PBE0 gives cubic perovskite CsCaCl3 in Pm-3m a theoretical E_gap of 7.43 eV.
optB86b-vdW gives Dy4GaSbS9 in Aea2 (remark: 4f levels left out) a theoretical E_gap of 2.15 eV. Experiment gives it a band gap of 2.58 eV (orthorhombic).
SCAN gives La2ZrS5 in Pnma a theoretical E_gap of 1.45 eV.
r2SCAN0 gives Bi2MnTe4 in R-3m a theoretical E_gap of 2.07 eV. Experimentally, it has a band gap of 0.17 eV (single crystal, 30 K, infrared interband onset).
HSE06 predicts that cubic GaV4S8 has a theoretical E_gap of 1.16 eV. In experiments on it, the band gap is 0.26 eV (cubic lacunar spinel, single crystal, 300 K, infrared reflectivity).
HSE06 predicts that monoclinic double perovskite Sr2InNbO6 has a theoretical E_gap of 5.34 eV.
B3LYP gives Rb2Zn3(SeO3)4 in P2_1/c a theoretical E_gap of 5.94 eV.
r2SCAN+rVV10 gives Cs5P5Se12 in P-4 a theoretical E_gap of 1.72 eV. As measured, it has an optical gap of 2.17 eV (approximate, absorption edge).
B3LYP gives potassium hydride in Fm-3m a theoretical E_gap of 4.99 eV.
HSEsol gives galena (lead sulfide) a theoretical E_gap of 0.60 eV. Experiment gives PbS (Fm-3m) a band gap of 0.41 eV (powder, diffuse reflectance).
HSE06 gives vacancy-ordered layered perovskite cesium bismuth bromide (r2SCAN+rVV10 optimized structure) a theoretical E_gap of 3.13 eV. Experiment gives it an optical gap of 2.62 eV (powder, absorption edge).
LC-ωPBE predicts that In4(P2S6)3 in P2_1/c (r2SCAN+rVV10 optimized structure) has a theoretical E_gap of 7.55 eV.